First-principles data

hcp Mg in P63/mmc (-1.2% biaxial strain in the (11-20) plane) was studied in GGA-PBEsol, where its N(E) within ~0.2 eV of EF equals 0.376 states/eV per atom, its Fermi-surface average of vF equals 10.08 10⁵ m/s, its strain energy per atom equals 1.434 meV/atom and its average in-plane stress (tensile positive) equals -0.903 GPa.
Within GGA-PBE, MgZnO2 in P3m1 is found to have a calculated Eg of 1.42 eV. When Mg0.5Zn0.5O (alloy) is measured, the band gap is 4.5 eV (film, metastable solid solution).
Within r²SCAN, LaPd2Ga3 in P6/mmm (-1.2% biaxial strain in the (10-10) plane) is found to have a lattice constant c of 4.253 Å, a density ρ of 8.587 g/cc, a mean NN distance of 2.719 Å, a shortest Pd–X distance (X in the first shell) of 2.637 Å, a longest Pd bond length in the first coordination shell of 2.651 Å and a lattice strain Δd/d0 of the (10-10) planes of 1.041 %. As measured, unstrained LaPd2Ga3 (P6/mmm) has a = 5.444, c = 4.276 Å (diffraction).
Within BLYP, K2NaCrF6 in No. 225 is found to have an average volume per atom of 15.0 Å³/atom. In the lab, it shows a volume of 14.17 Å³/atom (293 K, diffraction).
Within MACE-MPA-0 (machine-learned potential), a sheet of PbO (+1.5% biaxial strain in its plane) is found to have a lowest zone-center optical phonon frequency (negative if imaginary) of 72.32 1/cm.
C15 ScAl2 in Fd-3m was studied in r²SCAN, where its ΔEf equals -0.55 eV per atom. Experiment gives ScAl2 (Fd-3m) a formation enthalpy of -141.6 kJ/mol (reaction calorimetry).
FeCoO2 in No. 156 was studied in vdW-DF-C09, where its N(E) within ~0.4 eV of EF equals 1.065 states/eV per atom, its near-EF spin polarization equals -66.29 % and its largest on-site spin moment equals 3.620 Bohr magnetons.
CdZnMn4O8 in No. 22 was studied in GGA-PBEsol, where its a-axis length equals 8.014 Å, its b lattice parameter equals 8.169 Å, its lattice constant c equals 9.591 Å, its density ρ equals 5.560 g/cc, its mean NN distance equals 1.923 Å and its shortest O–X distance (X in the first shell) equals 1.896 Å.
Within r²SCAN, MgZn4O5 in No. 160 is found to have a me* of 0.23 m_e.
CdScAlTe4 in No. 82 (on the lattice of CdAlGaTe4) was studied in GGA-PBEsol, where its calculated min. direct gap equals 1.651 eV.
Zn2SSe in No. 115 was studied in MACE-MPA-0 (machine-learned potential), where its G_Hill equals 28.44 GPa, its E_VRH equals 74.06 GPa, its stiffness matrix element C11 equals 109.6 GPa, its stiffness matrix element C12 equals 27.64 GPa, its stiffness matrix element C13 equals 51.20 GPa and its stiffness matrix element C33 equals 82.41 GPa.
Si2CGe in No. 160 was studied in r²SCAN, where its ΔEf equals 0.34 eV per atom.
A sheet of MnI2 was studied in PBEsol+U, where its largest on-site spin moment equals 4.405 Bohr magnetons.
InGaPSb in No. 8 was studied in DFT-LDA (remark: doubtful: it includes the strain energy of another functional's geometry), where its ΔEf equals -0.11 eV per atom.
Li2TaNbO6 in P4/m was studied in GGA-PBEsol (remark: doubtful), where its harmonic average of the effective mass of holes over crystal directions equals 1.756 m_e.
Pb2RuNbO6 in No. 127 was studied in GGA-PBE, where its ΔEf equals -1.59 eV per atom.
Within optB88-vdW, Ba3Ru2O7 in I4/mmm (on the lattice of Sr3Ru2O7) is found to have a N(E) within ~0.4 eV of EF of 0.506 states/eV per atom, a near-EF spin polarization of -15.54 % and a largest on-site spin moment of 1.062 Bohr magnetons.
Within GGA-PBEsol, IrCuF8 in No. 44 (-2.25% uniaxial strain along [100]) is found to have an a-axis length of 6.256 Å, a b lattice parameter of 7.463 Å, a lattice constant c of 5.646 Å, a density ρ of 5.136 g/cc, a mean NN distance of 1.839 Å and a shortest Ir–X distance (X in the first shell) of 1.860 Å.
TaNbP2 in No. 25 (Pmm2 order with 25% unlike pairs) was studied in RPBE, where its N(E) within ~0.4 eV of EF equals 0.225 states/eV per atom.
Within DFT-LDA, Ga3AlO6 in Cm is found to have an average volume per atom of 10.3 Å³/atom.
Within SevenNet-l3i5 (machine-learned potential), PtNi3Si4 in No. 6 (+1.12% shear strain between [100] and [010]) is found to have a strain energy per atom of 0.384 meV/atom and a shear stress of 0.847 GPa.
YScInN3 in No. 107 (-1% biaxial strain in the (100) plane) was studied in HSE03, where its calculated Eg equals 1.46 eV.
LiAlNi4Se8 in F-43m was studied in GGA-PBEsol, where its density ρ equals 5.761 g/cc, its mean NN distance equals 2.386 Å, its a-axis length equals 10.13 Å and its average distance from the Ni site to its 6 nearest neighbors equals 2.402 Å.
NaAuH2O2 in Pm (at 12 GPa) was studied in GGA-PBEsol (remark: doubtful: the cell's symmetry or starting geometry may have kept it from a lower structure), where its a-axis length equals 3.037 Å, its b lattice parameter equals 3.533 Å, its lattice constant c equals 5.290 Å, its density ρ equals 7.680 g/cc, its mean NN distance equals 1.385 Å and its shortest O–X distance (X in the first shell) equals 0.985 Å.
Within PBE+D3, RbC8 in No. 70 (-0.75% uniaxial strain along [010]) (remark: doubtful) is found to have a N(E) within ~0.4 eV of EF of 0.183 states/eV per atom.
Within GGA-PBEsol, cubic PbTiO3 is found to have an average volume per atom of 12.0 Å³/atom. Experiment gives PbTiO3 (P4mm) a volume of 12.62 Å³/atom (298 K, diffraction).
Cu3Au-type PtCu3 was studied in GGA-PBE, where its N(E) within ~0.2 eV of EF equals 0.449 states/eV per atom, its intraband plasma frequency ωp (isotropic average) equals 6.478 eV and its directionally averaged resistivity–mean free path product equals 8.972 10⁻¹⁶ Ω m².
Within PBE+D3, a two-dimensional (2D) nanosheet of Sb2Te3 is found to have an ionisation energy of 4.90 eV.
Within GGA-PBEsol, Sr2HfTiO6 in P4/mmm (remark: doubtful: it includes the strain energy of another functional's geometry) is found to have a ΔEf of -3.28 eV per atom.
Al5P2As2Sb in No. 119 was studied in GGA-PBEsol, where its bulk modulus equals 73 GPa.
Ti2Co3Al3 in P-4m2 was studied in r²SCAN (remark: doubtful: it includes the strain energy of another functional's geometry), where its ΔEf equals -0.27 eV per atom.
PbAl2HfO6 in No. 164 was studied in GGA-PBE, where its average volume per atom equals 12.4 Å³/atom.